Calculated properties

| Formula | Space group | Case | Method | Remark | Result | experiment |
|---|---|---|---|---|---|---|
| Y2ZnMnO6 | C2/m | spins ferromagnetic | LDA+U | - | total magnetic moment per atom 0.30 μB/atom | - |
| WTiMo₂Te₈ | Imm2 | +2.4% uniaxial strain along [010] | r2SCAN+rVV10 | - | average volume per atom 26.7 Å³/atom | - |
| UFe₄Si₄ | I4/m | +3.6% biaxial strain in the (001) plane, other dimensions held | DFT (PBEsol) | not the ground state | nearest-neighbor distance averaged over all atoms 2.375 angstrom; shortest U–neighbor distance in the first coordination shell 3.155 angstrom; longest U–neighbour distance in the first coordination sphere 3.277 angstrom | - |
| PbSrCrSnO₆ | F4̄3m | - | LDA+U | - | total magnetic moment per atom 0.20 μB/atom | - |
| Y₂Cd₃Si₂ | C2/m | on the lattice of Y2Al3Si2 | r2SCAN+rVV10 | - | D(E) averaged from about 0.2 eV below to about 0.2 eV above EF 0.422 states/eV per atom | - |
| MgCuZn₄O₆ | P3 | - | DFT (PBEsol) | - | total magnetic moment per atom 0.08 μB/atom | - |
| Ru7Al | Fm-3m | +2.25% shear strain between [110] and [001] | DFT (PBEsol) | - | calculated band gap 0.00 eV | - |
| V₂Mn₃CoPb₂ | R3m | - | r2SCAN meta-GGA | - | Hill-averaged shear modulus GH 82.32 GPa; Hill-averaged Young's modulus 217.0 GPa; C11 311.4 GPa; C12 143.5 GPa; C13 140.3 GPa; C33 316.8 GPa | - |
| Ga₃AlN₂P₂ | Pm | - | PET-OMat-S (machine-learned potential) | - | lowest Γ-point phonon frequency excluding acoustic modes (imaginary reported as negative) 102.5 cm-1 | - |
| LiLa2RuO6 | C2/m | - | r2SCAN meta-GGA | - | average volume per atom 12.1 Å³/atom | LiLa2RuO6 (P21/c): volume = 12.20 Å³/atom (diffraction) |
| C₂H₇ClN₄O₄Te | P1̄ | - | MACE-MPA-0+D3(BJ) (machine-learned potential) | - | average volume per atom 12.0 Å³/atom | - |
| SnGeO₂ | Pc | +1% biaxial strain in the (010) plane, other dimensions held | DD-RSH-CAM | - | calculated band gap 2.72 eV | - |
| super-tetragonal BiFeO₃ | - | - | r2SCAN+rVV10 | - | average volume per atom 12.9 Å³/atom | BiFeO3 (R3c): volume = 12.47 Å³/atom (295 K, diffraction) |
| Co₅PdCu₂ | R3m | - | r2SCAN meta-GGA | - | D(E) averaged from about 0.2 eV below to about 0.2 eV above EF 0.664 states/eV per atom; spin polarization around the Fermi energy -56.24 %; maximum spin magnetic moment on a single atom 2.002 μB | - |
| Sr₂NiSi₃ | P6̄2m | - | r2SCAN meta-GGA | - | E_form -0.53 eV atom⁻¹ | - |
| Bi8O8Te3S | P4/mmm | - | DFT (PBEsol) | - | average volume per atom 19.3 Å³/atom | - |